Calculated properties

MACE-MPA-0 (machine-learned potential) gives monoclinic In12P6BiSb4As (Cm, monoclinic) an average volume per atom of 30.9 A^3/atom.
PET-OMat-S+D3(BJ) (machine-learned potential) gives rhombohedral BiSbS3 (R3m, rhombohedral) an average volume per atom of 24.7 A^3/atom.
PET-OMat-S (machine-learned potential) gives monoclinic CoNiGeSi (P21, monoclinic) an average volume per atom of 12.0 A^3/atom.
DFT (PBEsol) predicts that monoclinic Li3GaAl2O6 (C2/m, monoclinic) has an average volume per atom of 8.3 A^3/atom.
PBE+D3(BJ) gives 2H-tantalum(IV) sulfide (P63/mmc, hexagonal) an average volume per atom of 18.9 A^3/atom. Experiment gives it a volume of 19.18 Å³/atom (diffraction).
PBE+D3(BJ) gives monoclinic HfSnS4 (C2/m, monoclinic) an average volume per atom of 22.3 A^3/atom.
DFT (PBEsol) predicts that orthorhombic MgSc2V2Cd (Cmmm, orthorhombic) has an average volume per atom of 18.6 A^3/atom.
PET-MAD-S 1.6 (machine-learned potential) gives tetragonal ordered K0.25Rb0.75Bi2 (P-4m2, tetragonal) an average volume per atom of 36.9 A^3/atom.